DFT results

formula  symmetry  case  method  remark  result  observed
Au₃Ag₄In₅  Cm  -  DFT-r2SCAN  -  volume 20 Å^3/atom  -
ordered Sn₀.₃₇₅Si₀.₁₂₅Ge₀.₅  Cm  -2.25% axial strain in the [010] direction  DFT-PBEsol  -  a-axis lattice constant 14.17 Å; unit cell dimension b 4.111 Å; lattice constant c 7.381 Å; volumetric mass density 5.286 g/cm3; average nearest-neighbour interatomic distance 2.521 Å; minimum first-shell coordination distance d_min of Ge 2.473 Å  -
ScInSiGeO₇  P1  -  DFT-PBE  -  directionally averaged hole effective mass (harmonic mean) 2.159 m0  -
hexagonal Laves phase NbFe₂  -  -  DFT-PBE  doubtful  magnetic moment per atom 0.1 μ_B/atom  -
ordered MgS₀.₅Se₀.₅  R3m  -  WC  doubtful: it includes the strain energy of another functional's geometry  E − E(P4̄m2 ordering) 1.783 meV per atom  -
MgHfAs₂  R3̄m  -  PET-OMAD-S (machine-learned potential)  -  volume 20 Å^3/atom  -
As₂Se₃  C2/m  -  DFT (LDA)  -  lowest ω_opt(Γ) (< 0 if imaginary) 56.86 cm⁻¹  -
YN  P63/mmc  -  DFT-HSE06  -  calculated energy band gap 1.7 eV  YN (Fm-3m): band gap = 1.5 eV
AlB₂N₃  P6₃mc  (0001) biaxial strain, ε = +1%  DFT (LDA)  -  volume 7 Å^3/atom  -
HfMo₂CN₂  P3̄m1  -  MACE-MPA-0 (machine-learned potential)  -  volume 11 Å^3/atom  -
VNiSi  F4̄3m  shear strain of +2.25% between the [001] and [110] directions  DFT-PBE  -  DOS within ~0.2 eV of EF 1.271 states/eV per atom; mean Fermi velocity ⟨vF⟩ 1.397 10⁵ m/s; DOS spin polarization near EF 84.91 %; maximum atom-resolved spin moment 0.987 Bohr magnetons  -
ordered Cs₀.₅Rb₀.₅SnCl₃  P4/mmm  P = 1 GPa  DFT-PBEsol  -  calculated minimum vertical band gap 0.312 eV  -
TaW₆  Fmmm  (010) biaxial strain, ε = +1%  DFT-PBE  -  longest Ta–X distance (X = first-shell neighbor) 2.848 Å; out-of-plane strain ε⊥ for the (010) orientation -0.873 %  -
Li2Nb4O11  C2/m  at 6 GPa  rev-vdW-DF2  doubtful  directionally averaged hole effective mass (harmonic mean) 1.896 m0  -
Ru₅Co₄Ni  P4/mmm  -  r2SCAN+rVV10  -  DOS within ~0.2 eV of EF 1.093 states/eV per atom; DOS spin polarization near EF 8.15 %; maximum atom-resolved spin moment 2.024 Bohr magnetons  -
wurtzite BeTe  P6₃mc  +0.75% axial strain in the [112̄0] direction  DFT-PBEsol  without LO-TO splitting  highest optical phonon frequency at Γ 508 cm⁻¹  BeTe (F-43m): highest zone-centre phonon = 461 cm⁻¹ (film, Raman scattering)
ZnSiN₂  R3m  -  PET-OMAD-S (machine-learned potential)  -  C44 74.80 GPa  -
half-Heusler LuNiSb  -  -  DFT-PBEsol  -  Hill-averaged shear modulus GH 68.49 GPa; VRH-averaged elastic modulus E 169.8 GPa; C11 216.4 GPa; C12 54.84 GPa; C44 61.34 GPa  -
B₂S₂Te  I4₁md  -1.2% axial strain in the [110] direction  DFT-PBE  -  volume 17 Å^3/atom  -
ZnSnO₃  P2/c  (001) in-plane biaxial strain of -3%, no out-of-plane cell relaxation  MACE-MPA-0+D3(BJ) (machine-learned potential)  -  elastic strain energy 23.03 meV per atom; average of the two in-plane principal stresses (tension taken as positive) -11.58 GPa  -
ordered In₀.₅Ga₀.₂₅Al₀.₂₅P₀.₅As₀.₅  Pm  (010) biaxial strain, ε = +1.2%  DFT-PBE  -  elastic strain energy 2.792 meV per atom; average of the two in-plane principal stresses (tension taken as positive) 1.519 GPa  -
ordered Hf₀.₅Zr₀.₅Se₂  P4̄m2  -  DFT-PBEsol  -  lowest ω_opt(Γ) (< 0 if imaginary) -48.15 cm⁻¹  -
Cd3In2O6  R3m  -  DFT-PBEsol  -  calculated energy band gap 0.0 eV  -
wurtzite InP  P6₃mc  -  revPBE+D3(BJ)  -  C33 131.7 GPa; C44 24.83 GPa  -
GeSb₂Te₄  R3̄m  (0001) biaxial strain, ε = +1.2%  PET-OMat-S (machine-learned potential)  -  volume 30 Å^3/atom  -
cubic perovskite CaSnO₃  Pm3̄m  -  PET-MAD-S 1.6 (machine-learned potential)  -  volume 13 Å^3/atom  volume = 10.97 Å³/atom (diffraction)
Hg₂SbBr  R3m  -  DFT (LDA)  -  DOS within ~0.2 eV of EF 0.176 states/eV per atom; mean Fermi velocity ⟨vF⟩ 4.093 10⁵ m/s  -
LaMn2Ge2  I4/mmm  -4.5% biaxial strain in the (001) plane  DFT (LDA)  -  volume 16 Å^3/atom  -
In₂AlN₃  P3m1  (0001) biaxial strain, ε = -1%  DFT-PBE  -  volume 14 Å^3/atom  -
Ca₄As₂S  P3m1  -  DFT (LDA)  doubtful  DOS within ~0.2 eV of EF 0.568 states/eV per atom  -
Ga₄N₃Cl₃  -  freestanding sheet, uniaxial strain of -1% parallel to the shortest primitive vector  PBE+D3(BJ)  -  directionally averaged hole effective mass (harmonic mean) 2.137 m0  -
ordered Sn₀.₅Ge₀.₂₅Si₀.₂₅  P4̄m2  -1% axial strain in the [110] direction  GFN1-xTB (tight binding)  -  elastic strain energy 0.361 meV per atom; longitudinal stress in uniaxial tension (+) or compression (−) -0.422 GPa  -